First-principles data

Ta2Co3Ni3Al4 (I4/mmm, tetragonal)
functional: GGA-PBEsol
remark: doubtful: the average over energy may be far from the value at the Fermi level itself, and can even change the other way
density of states within about 0.4 eV of the Fermi level: 0.682 states/eV per atom

Mg3Ag12Al (P4/mmm, tetragonal), Al_Mg^{0} (site 2 of 2), periodic cell with 32 atoms
functional: r2SCAN+SOC
density of states within about 0.4 eV of the Fermi level: 0.297 states/eV per atom

TiFeAs (P-62m)
functional: mBEEF
remark: doubtful: the cell isn't fully relaxed
density of states within about 0.4 eV of the Fermi level: 0.679 states/eV per atom

rock-salt ZrN (Fm-3m)
functional: SevenNet-l3i5 (machine-learned potential)
energy of formation: -1.72 eV/atom
expt.: formation enthalpy = -365.5 kJ/mol (B1)

LaRhNiGa2 (100) (P4/nmm, tetragonal), t_film = 4.3 Å
functional: r2SCAN+rVV10
work function: 2.72 eV

Co4PdAl5 (P4/mmm)
functional: LDA+SOC
density of states within about 0.2 eV of the Fermi level: 0.384 states/eV per atom

A15 Nb3Sn (Pm-3n, cubic)
functional: LDA
density of states within about 0.4 eV of the Fermi level: 1.201 states/eV per atom

IrPt2CuAl8 (C222, orthorhombic), Vac_Pt^{0} (next to 8 Al and 2 Cu), 36-atom supercell, elemental reference states
functional: r2SCAN+SOC
remark: doubtful: it includes the strain energy of another functional's geometry
defect formation energy: 2.83 eV

La2RuN3 (Immm, orthorhombic), Vac_La^{0}, periodic cell with 30 atoms
functional: GGA-PBEsol
density of states within about 0.4 eV of the Fermi level: 0.691 states/eV per atom

ordered Mg0.25Cd0.75S (P-4m2, tetragonal)
functional: PET-MAD-S 1.6 (machine-learned potential)
volume: 24.7 Å³/atom

ordered Ta0.5Nb0.5C (P-6m2, hexagonal), Si_C (next to 3 Nb and 2 Ta), 1 in every 16 substituted
functional: HSE06
remark: doubtful: it includes the strain energy of another functional's geometry
substitution energy: 3.27 eV

RhPd5 (P4/mmm, tetragonal)
functional: GGA-PBEsol
volume: 14.4 Å³/atom

CaSnO3 (Pnma, orthorhombic), P_O (next to 2 Ca and 2 Sn), 1 in every 24 substituted
functional: GGA-PBEsol
theoretical widest gap near the Fermi level: 0.831 eV
theoretical gap between filled and empty levels: 0.831 eV
expt.: undoped CaSnO3 (Pnma): band gap = 4.4 eV (powder, diffuse reflectance)

PtNi2CuAl4 (P4mm, tetragonal)
functional: r2SCAN+rVV10
density of states within about 0.2 eV of the Fermi level: 0.307 states/eV per atom

Zr2Pt3NiSi4 (P-4m2, tetragonal), Vac_Pt^{0} (5-fold site), periodic cell with 40 atoms
functional: r²SCAN
density of states within about 0.4 eV of the Fermi level: 0.414 states/eV per atom

RbO8 (P-1), Ba substituting for Rb, 16.7% Ba
functional: LDA
density of states within about 0.4 eV of the Fermi level: 0.392 states/eV per atom